Calculated properties

- O4SnZr in Cmmm, no. 65: WC hole effective mass mh* harmonically averaged over directions 1.708 m₀
- BiS4V in P-6m2, no. 187, +2.4% [11-20] uniaxial strain: PBE+D3(BJ) unit-cell parameter a 3.425 angstrom, c-axis length 11.72 angstrom, mass per unit volume 5.346 g/cc, ⟨dNN⟩ 2.563 angstrom, minimum first-shell coordination distance d_min of S 2.415 angstrom, longest S bond length in the first coordination shell 2.717 angstrom
- AlC2Ta3 in P6_3/mmc, no. 194: optB88-vdW (remark: doubtful: it includes the strain energy of another functional's geometry) formation enthalpy -0.66 eV per atom
- ordered Zr0.5Ti0.5Si in Pmc2_1, no. 26: PBE unit-cell parameter a 3.728 angstrom, unit cell dimension b 5.182 angstrom, c-axis length 6.814 angstrom, mass per unit volume 4.926 g/cc, ⟨dNN⟩ 2.549 angstrom
- As2BiGa3 in I-4m2, no. 119, constrained to the Ga3As2Sb lattice: PBE Hill-averaged shear modulus GH 29.47 GPa, polycrystalline Young's modulus (Hill) 75.79 GPa, elastic modulus C11 102.0 GPa, elastic modulus C12 31.42 GPa, elastic modulus C13 44.13 GPa, elastic modulus C33 87.21 GPa
- AuCl6Cs2In in Pmn2_1, no. 31, 2 GPa: HSE06@PBE calculated minimum direct band gap 2.084 eV
- Ag5PS4Cl2 in Amm2, +3% uniaxial strain along [001]: r2SCAN electron band mass 0.26 m₀
- Si11Sn in Pmm2, no. 25: GLLB-SC calculated minimum direct band gap 0.625 eV
- CdZn3O4 in P3m1: HSE06@PBE calculated Eg 1.72 eV; vs experiment: CdZn3O4 (alloy, P63mc): band gap = 2.46 eV (film, near-band-edge luminescence)
- Y3AlN4 in C2/m: MACE-MPA-0 (machine-learned potential) formation enthalpy -1.40 eV per atom
- Fe2MnSi in Fm-3m, no. 225, -1% [111] uniaxial strain: PBEsol unit-cell parameter a 5.510 angstrom, mass per unit volume 7.733 g/cc, ⟨dNN⟩ 2.365 angstrom, minimum first-shell coordination distance d_min of Si 2.363 angstrom, longest Si bond length in the first coordination shell 2.393 angstrom, mean lateral strain ε_lat 0.213 %; vs experiment: unstrained Fe2MnSi (L2_1 full Heusler, Fm-3m): a = 5.663 Å (300 K, powder XRD)
- FMoP in P-6m2, no. 187: rev-vdW-DF2 cell volume per atom 14.9 Å³ per atom
- CuO2Sn in P4/nmm, no. 129: PBE+D3(BJ) N(E) within ~0.2 eV of EF 0.395 states/eV per atom
- CFKO3Sr in P-6m2, no. 187, ε_biax = +3% in the (11-20) plane: PBE wavenumber of the lowest-lying optical phonon at the Brillouin zone centre (negative if imaginary) 65.39 cm^-1, average high-frequency dielectric constant 2.270, directionally averaged long-wavelength refractive index 1.507
- MoNaO3 in R-3c, no. 167, R3c before relaxation: PBE (remark: doubtful: it includes the strain energy of another functional's geometry) energy difference ΔE with respect to the R-3c phase 0.08 meV/atom
- Al13Co2Pb in Amm2, no. 38: LAK calculated Eg 0.00 eV
- ordered Nb0.5Ta0.5Si in P4/mmm, no. 123: PBEsol N(E) within ~0.2 eV of EF 0.654 states/eV per atom, average vF 5.557 10⁵ m/s
- DyMn4P2 in P42/mnm: PBE formation enthalpy -0.70 eV per atom
- cubic KBH4 in F-43m, +1% uniaxial strain along [110]: GW (G0W0@PBE) calculated Eg 9.47 eV
- FeLaO4Zn in R3m, no. 160, constrained to the LuZnFeO4 lattice: r2SCAN N(E) within ~0.2 eV of EF 0.260 states/eV per atom, spin polarization near the Fermi level 39.29 %, max. atomic spin moment ms 3.913 Bohr magnetons
- alpha-CTa2 in P-3m1, no. 164, ε_biax = +2.4% in the (0001) plane: PBEsol density of states at the Fermi energy 0.250 states/eV per atom, average vF 3.925 10⁵ m/s, strain energy per atom 26.87 meV/atom, mean in-plane stress (negative in compression) 12.61 GPa
- Fe in Fm-3m, no. 225: MACE-MPA-0 (machine-learned potential) Hill-averaged shear modulus GH 75.61 GPa, polycrystalline Young's modulus (Hill) 162.4 GPa, elastic modulus C11 113.9 GPa, elastic modulus C12 38.36 GPa, elastic modulus C44 120.0 GPa, Poisson's ratio from the Hill-averaged bulk and shear moduli 0.074; vs experiment: Fe (Im-3m): Young's modulus = 210 GPa (99% Fe); Fe (α, Im-3m): shear modulus = 82 GPa (293 K); Fe (α, bcc, Im-3m): Poisson's ratio = 0.29
- N7Sc6Y in R-3m, no. 166: PBEsol formation enthalpy -2.05 eV per atom
- AlLaO6ScY in R3, no. 146, ε_biax = +2.4% in the (10-10) plane: PBE strain energy per atom 10.80 meV/atom, mean in-plane stress (negative in compression) 5.942 GPa
- cubic InN, ε_biax = -3% in the (001) plane: LDA (remark: without LO-TO splitting) maximum zone-center phonon frequency (no LO-TO splitting) 505 cm^-1; vs experiment: InN (F-43m): highest zone-centre phonon = 457 cm⁻¹ (film, Raman scattering)
- Ag3HBr2 in P-3m1: PBE cell volume per atom 19.7 Å³ per atom
- AsNbP3W in Cm, no. 8, ε_biax = +1.2% in the (001) plane: PBEsol unit-cell parameter a 8.896 angstrom, unit cell dimension b 3.260 angstrom, c-axis length 7.509 angstrom, mass per unit volume 7.819 g/cc, ⟨dNN⟩ 2.453 angstrom, minimum first-shell coordination distance d_min of As 2.589 angstrom
- half-Heusler CoMnSb in F-43m: r2SCAN net magnetic moment μ 1.02 μ_B/atom; vs experiment: saturation moment per atom = 1.33 μB (C1b)
- PdPtSi in I-4m2, no. 119, constrained to the PtNiSi lattice: r2SCAN calculated Eg 0.00 eV
- La3O6Sc in R3, no. 146, ε_biax = -0.8% in the (0001) plane: PBEsol calculated Eg 3.58 eV
- Cd2MgSeTe2 in Cm, no. 8, +1.5% [010] uniaxial strain: PBE strain energy per atom 0.983 meV/atom, σ (uniaxial, tension positive) 0.576 GPa
- Ba2MnCdO4 in P4/mmm, -1.2% biaxial strain in the (001) plane: MACE-MPA-0 (machine-learned potential) strain energy per atom 1.847 meV/atom, mean in-plane stress (negative in compression) -1.360 GPa